DFT results

| Compound | Symmetry | Functional | Result | observed |
|---|---|---|---|---|
| Ni12Cu5Zn5InTe2 | P4/mmm | r²SCAN | ρ_calc 8.50 g/cc; E_coh 3.69 eV atom⁻¹; N(E_F) 0.469 per eV per atom | - |
| CaSc2Te4 | Pnma | r²SCAN | ρ_calc 5.05 g/cc; formation energy with respect to competing phases 30 meV per atom; E_coh 4.30 eV atom⁻¹ | - |
| chalcopyrite BeSnP2 | - | r²SCAN+rVV10 | ρ_calc 4.00 g/cc; formation energy with respect to competing phases 0 meV per atom; E_coh 3.91 eV atom⁻¹ | - |
| Heusler Ru2TiSn | - | r²SCAN | ρ_calc 10.02 g/cc; formation energy with respect to competing phases -137 meV per atom; E_coh 5.78 eV atom⁻¹ | - |
| Sc3GaB4 | P-6m2, hexagonal | r²SCAN | ρ_calc 4.11 g/cc; formation energy with respect to competing phases 73 meV per atom; E_coh 5.74 eV atom⁻¹; N(E_F) 0.49 per eV per atom | - |
| Mg3(SO4)2(SeO4) | Cmcm | r²SCAN | ρ_calc 3.30 g/cc; formation energy with respect to competing phases 5 meV per atom; E_coh 4.58 eV atom⁻¹ | - |
| Ba4Sc2Ti2O11 | P4/mmm | r²SCAN | ρ_calc 5.64 g/cc; formation energy with respect to competing phases 56 meV per atom; E_coh 6.38 eV atom⁻¹ | - |
| Sm2O2(CO3) | C2/c, monoclinic | r²SCAN | ρ_calc 6.28 g/cc; formation energy with respect to competing phases -75 meV per atom | - |
| hexagonal La2O3 | P-3m1 | r²SCAN | ρ_calc 6.58 g/cc; formation energy with respect to competing phases -446 meV per atom; E_coh 6.96 eV atom⁻¹ | density 6.51 g/cm³ (approximate), cohesive energy 7.03 eV per atom (with the zero-point motion left in, extrapolated to 0 K, from enthalpies of formation and atomisation) |
| SnTa2O6 | C2/c | r²SCAN | ρ_calc 8.20 g/cc; formation energy with respect to competing phases -28 meV per atom; E_coh 6.77 eV atom⁻¹ | - |
| Ga2SbAsSe2 | P3m1, trigonal | r²SCAN | ρ_calc 4.81 g/cc; formation energy with respect to competing phases 40 meV per atom; E_coh 3.14 eV atom⁻¹ | - |
| SnSi | F-43m | r²SCAN+rVV10 | ρ_calc 4.52 g/cc; E_coh 4.00 eV atom⁻¹ | - |
| YAl4 | Imma, orthorhombic | r²SCAN | ρ_calc 3.47 g/cc; formation energy with respect to competing phases 17 meV per atom; E_coh 4.06 eV atom⁻¹; N(E_F) 0.26 per eV per atom | - |
| Sr4Ru7P8 | P42/mmc, tetragonal | SCAN | ρ_calc 6.09 g/cc; N(E_F) 0.41 per eV per atom | - |
| BaMgSbF | P4/nmm | r²SCAN+rVV10 | ρ_calc 4.90 g/cc; formation energy with respect to competing phases -29 meV per atom; E_coh 4.14 eV atom⁻¹ | - |
| Ni2SiO4 | Pnma | r²SCAN | ρ_calc 4.95 g/cc; formation energy with respect to competing phases 6 meV per atom; E_coh 5.58 eV atom⁻¹ | density 4.917 g/cm³ (olivine, X-ray density) |